Calculated properties

1. tetragonal dimanganese boride [I4/mcm, tetragonal]: BEEF-vdW formation energy -0.39 eV/atom [lab value: formation enthalpy = -91.6 kJ/mol, or -0.316 eV/atom (tetragonal, 298 K)]
2. OsO2 [P42/mnm]: revPBE formation energy -0.72 eV/atom [lab value: formation enthalpy = -294.55 kJ/mol (298 K)]
3. rhombohedral trinickel tellurate [R3, rhombohedral]: DFT (PBE) formation energy -0.80 eV/atom [lab value: formation enthalpy = -1265 kJ/mol (powder, 298 K, transpiration vapour pressure)]
4. alpha-Hg3K2S8Sn2: PBE0 formation energy -0.63 eV/atom
5. ZrSi2 [Cmcm]: rVV10 formation energy -0.54 eV/atom [lab value: formation enthalpy = -159.4 kJ/mol (orthorhombic, 298 K)]
6. C15 Mo2Zr [Fd-3m, cubic]: HSE06 hybrid DFT formation energy -0.12 eV/atom [lab value: formation enthalpy = -17.4 kJ/mol (powder, high-temperature direct synthesis calorimetry)]
7. monoclinic orthophosphoric acid [P21/c, monoclinic]: PET-MAD (a learned potential that was trained on r2SCAN), at its own relaxed structure and not DFT's formation energy -1.61 eV/atom [lab value: formation enthalpy = -306.2 kcal/mol (relative to white phosphorus)]
8. hexagonal barium manganese trioxide [P63mc, hexagonal]: RPBE formation energy -2.16 eV/atom